Formula	Space group	System	Functional	Remark	Result	observed
marcasite CrSb₂	-	with the lattice vectors of NiSb₂	GGA-PBEsol	-	electronic DOS in a window of about ±0.2 eV centered on the Fermi energy 0.617 states/eV per atom; DOS spin polarization near EF 20.20 %; largest local magnetic moment (spin contribution) 2.528 μB	unstrained CrSb2 (marcasite, Pnnm): ordered moment 1.94 μB (for Cr, neutron diffraction)
In₄PAsSb₂	#160	-	GGA-PBE	-	electronic DOS in a window of about ±0.2 eV centered on the Fermi energy 0.051 states/eV per atom	-
PtAu4	Im-3m	on the lattice of PtHg4	LDA	doubtful	electronic DOS in a window of about ±0.2 eV centered on the Fermi energy 0.531 states/eV per atom	-
ThRu₂Ge₂	#139	-	LDA	-	electronic DOS in a window of about ±0.2 eV centered on the Fermi energy 0.487 states/eV per atom	-
AuAgIn	#194	-	GGA-PBEsol	-	electronic DOS in a window of about ±0.2 eV centered on the Fermi energy 0.218 states/eV per atom	-
Ru	-	(112̄0) biaxial strain, ε = -3.6%	GGA-PBEsol	-	electronic DOS in a window of about ±0.2 eV centered on the Fermi energy 0.742 states/eV per atom; mean Fermi speed 6.869 10⁵ m/s; total energy per atom referenced to zero strain 86.74 meV per atom; mean in-plane stress (negative in compression) -29.41 GPa	-
FeO	Fm-3m	+3% uniaxial strain along [111]	GGA-PBE	-	electronic DOS in a window of about ±0.2 eV centered on the Fermi energy 0.668 states/eV per atom; mean Fermi speed 2.877 10⁵ m/s; DOS spin polarization near EF -99.40 %; largest local magnetic moment (spin contribution) 3.736 μB; total energy per atom referenced to zero strain 2.668 meV per atom; applied uniaxial stress (σ > 0 for tension) 2.717 GPa	FeO (Fm-3m): ordered moment 4.03 μB (for Fe, for the composition Fe₀.₉₉O, at 8 K, by neutron diffraction, on a powder)
CoNiB	#69	under 16 GPa pressure	LDA	-	electronic DOS in a window of about ±0.2 eV centered on the Fermi energy 0.748 states/eV per atom; DOS spin polarization near EF -13.79 %; largest local magnetic moment (spin contribution) 0.567 μB	-